formula  space group  case  functional  remark  result  measured
BrCs2I  Pmmm, #47  3 + 3 superlattice  PBEsol  -  D_calc 4.639 g cm⁻³; average nearest-neighbor distance ⟨dNN⟩ 3.722 angstrom; lattice parameter a 4.389 angstrom; unit cell dimension b 6.244 angstrom; cell length c 18.52 angstrom; mean bond length at the I site for 8-fold coordination 3.856 angstrom  -
AlBGaP4Sc  P1, #1  2 + 2 superlattice  PET-OMAD-S (machine-learned potential)  -  mean atomic volume 18.7 Å3/atom  -
GePbSiSn  Pm, #6  2 + 2 superlattice  PBE+D3(BJ)  doubtful: it includes the strain energy of another functional's geometry  formation energy per atom 0.25 eV atom⁻¹  -
wurtzite AlAs  P63mc  -  GLLB-SC  doubtful  electron effective mass m* 0.32 m_0  AlAs (F-43m): electron mass = 0.71 m_e (density-of-states, X minimum)
C2HfMo  P-3m1, #164  -  PET-OMAD-S (machine-learned potential)  -  mean atomic volume 11.5 Å3/atom  -
HgPbTe2  -  two-dimensional crystal  r²SCAN+D3(BJ)  -  CBM depth below vacuum 4.69 eV  -
Mg3SSe5Zn3  Cm, #8  2 + 2 superlattice  PBE  -  mean atomic volume 24.6 Å3/atom  -
B2CoFe  Pmn2_1, #31  -  r2SCAN  -  magnetic moment 0.31 μB/atom  -
CFLaY  R-3m, #166  2 + 2 superlattice  PET-MAD-S 1.6 (machine-learned potential)  -  mean atomic volume 18.1 Å3/atom  -
A-type O3Y2  P-3m1, #164  -  optB88-vdW  -  mean atomic volume 13.7 Å3/atom  O3Y2 (Ia-3): volume = 14.81 Å³/atom (diffraction)
Be2YNbSiGe  P3m1  1 + 1 superlattice  PET-OMAD-S (machine-learned potential)  -  bulk modulus 125 GPa  -
Ge3Si3Sn2  P2_1, #4  2 + 2 superlattice  SevenNet-l3i5 (machine-learned potential)  -  mean atomic volume 25.2 Å3/atom  -